Simulation summary

## monoclinic dysprosium yttrium sulfide (DyY3S6) in P21/m
r²SCAN+rVV10 results
remark: 4f moments left out
net magnetic moment μ: 0.00 Bohr magnetons per atom

## monoclinic Pb2YSbO6 in C2
r2SCAN results
net magnetic moment μ: 0.00 Bohr magnetons per atom

## cubic Mn-Co-Ru-Sn compound MnCoRuSn in F-43m
r2SCAN results
net magnetic moment μ: 0.00 Bohr magnetons per atom

## monoclinic Zn8AuSb16F63 in Cm
rev-vdW-DF2 results
net magnetic moment μ: 0.00 Bohr magnetons per atom

## tetragonal CaBePF in P4/nmm
HSE06 results
net magnetic moment μ: 0.00 Bohr magnetons per atom

## orthorhombic palladium osmium oxide (PdOsO4) in Cmmm
r2SCAN results
net magnetic moment μ: 0.00 Bohr magnetons per atom

## rhombohedral titanium tin carbide (Ti3Sn2C2) in R-3m
r2SCAN results
net magnetic moment μ: 0.00 Bohr magnetons per atom

## Pr2Co3Ge5 in Ibam
r2SCAN results
remark: 4f moments left out; the magnetic order is undecided
net magnetic moment μ: 0.09 Bohr magnetons per atom
expt.: saturation moment per atom 0.366 μB (single crystal, along c, 1.8 K, magnetization up to 7 T)

## cubic strontium beryllium tin oxide (SrBe4SnO7) in F-43m
r²SCAN+rVV10 results
net magnetic moment μ: 0.00 Bohr magnetons per atom

## Li5B6C6 in P-31m
r2SCAN results
net magnetic moment μ: 0.00 Bohr magnetons per atom

## tetragonal Ti-Mn-Pd-Bi compound Ti2Mn2Pd3Bi in P4/nmm
r2SCAN results
net magnetic moment μ: 0.24 Bohr magnetons per atom

## Sc3Hf4N8 in R-3m
r²SCAN+rVV10 results
net magnetic moment μ: 0.00 Bohr magnetons per atom

## rhombohedral sodium tantalum tin carbide (NaTa7Sn2C6) in R3m
LDA results
net magnetic moment μ: 0.00 Bohr magnetons per atom

## monoclinic Li2WO2(OH)4 in C2/m
r²SCAN+D4 results
net magnetic moment μ: 0.00 Bohr magnetons per atom

## LaCu9Cd2 in P63/mmc
r2SCAN results
net magnetic moment μ: 0.00 Bohr magnetons per atom

## orthorhombic tantalum tungsten silicide (Ta3WSi2) in Fmm2
r2SCAN results
net magnetic moment μ: 0.00 Bohr magnetons per atom